Calculated properties

niobium molybdenum sulfide (NbMoS4) in P-6m2, uniaxially strained by -0.75% along [11-20] by PBE+D3(BJ) -> density of states within about 0.2 eV of the Fermi energy 0.425 states/eV per atom, strain energy Es 0.705 meV/atom, uniaxial tensile stress (negative in compression) -1.449 GPa
indium sulfide (InS), 2D slab, +0.75% in-plane uniaxial strain perpendicular to the shortest lattice vector by DFT-PBEsol -> IP 6.38 eV
lead zirconium titanium oxide (Pb2ZrTiO6) in Pmm2, initial symmetry Pmm2 by SevenNet-l3i5+D3(BJ) (machine-learned potential) -> softest optical mode frequency at q = 0 (negative if unstable) -48.27 1/cm
rubidium copper manganese sulfide (RbCuMnS2) in I-4m2, +1% biaxial (100) strain at constant perpendicular cell length by SevenNet-l3i5 (machine-learned potential) -> strain energy Es 0.978 meV/atom, direction-averaged in-plane stress σip (positive for tension) 0.692 GPa
Zr2V3Ru in P63/mmc by DFT-PBE -> net magnetic moment μ 0.00 Bohr magnetons per atom
Ga2PAs in Ima2 by DFT-PBEsol -> total-energy difference E − E(ordered P-4m2) 0.854 meV/atom
tantalum niobium oxide (Ta3NbO10) in Pmm2, +0.5% isotropic strain within the (001) plane by DFT-PBE -> d_max from Ta to its first coordination shell 2.424 angstrom, strain component in the direction normal to (001) -0.308 %
SrPbTi2O6 in Pmm2, at 16 GPa by PET-MAD-S 1.6 (machine-learned potential) -> average volume per atom 11.2 Å³ per atom
Ba2CaTi3O9 in P4/mmm, +1.5% biaxial strain in the (001) plane, other dimensions held by rigid-ion Morse (force field) -> strain energy Es 6.219 meV/atom, direction-averaged in-plane stress σip (positive for tension) 5.142 GPa
magnesium cadmium zinc sulfide (Mg3Cd3Zn2S8) in C2/m, at 6 GPa by DFT-PBE -> a 24.10 angstrom, b 3.663 angstrom, c-axis length 6.351 angstrom, mass per unit volume 4.742 g/cm^3, mean nearest-neighbor separation 2.559 angstrom, shortest bond length from Zn to its first coordination sphere 2.510 angstrom
InGaNSb in P3m1, +2% biaxial strain in the (0001) plane by DFT-PBEsol -> a 3.953 angstrom, c-axis length 6.506 angstrom, mass per unit volume 6.042 g/cm^3, mean nearest-neighbor separation 2.197 angstrom, shortest bond length from Ga to its first coordination sphere 1.935 angstrom, d_max from Ga to its first coordination shell 1.935 angstrom
lead aluminum oxide (PbAl2O4) in Ama2 by DFT-PBEsol -> average volume per atom 14.2 Å³ per atom; vs observed: volume 14.14 Å³/atom (diffraction)
SnCdGe2O7 in C2, -0.8% isotropic strain within the (001) plane by DFT-PBEsol -> average electron effective mass 0.24 m₀
AgLiS in Cmcm by DFT (LDA) -> average volume per atom 17.1 Å³ per atom
ZrSSe in P3m1 by DFT (LDA) -> compression modulus 44 GPa
titanium oxide (TiO2) in Fd-3m by DFT-PBEsol -> average electron effective mass 0.92 m₀; vs observed: TiO2 (anatase, I41/amd): electron mass 1 m_e (single crystal)
MgZn6O7 in C2/m, +1.2% uniaxial strain along [010] by MACE-MPA-0+D3(BJ) (machine-learned potential) -> strain energy Es 0.921 meV/atom, uniaxial tensile stress (negative in compression) 2.459 GPa
potassium thallium chloride (KTlCl2) in P-3m1 by DFT-PBEsol -> average electron effective mass 0.44 m₀
Ge8SSe7 in Pm, +2.4% biaxial strain in the (001) plane by DFT (LDA) -> average volume per atom 21.9 Å³ per atom
Ge3C in P6_3mc by DFT-PBE -> C33 205.3 GPa, C44 49.77 GPa
TiFeIr2B2 in Amm2 by DFT-PBE -> average volume per atom 11.0 Å³ per atom
SnGe2 in P-6m2, +1% biaxial strain in the (0001) plane by PET-MAD-S 1.6+D3(BJ) (machine-learned potential) -> average volume per atom 27.2 Å³ per atom
silver bismuth gold antimonide (Ag3Bi3AuSb) in Pmm2 by DFT-PBEsol -> average volume per atom 24.3 Å³ per atom
potassium niobium bismuth oxide (K2NbBiO6) in Fm-3m by mBJ -> average electron effective mass 0.25 m₀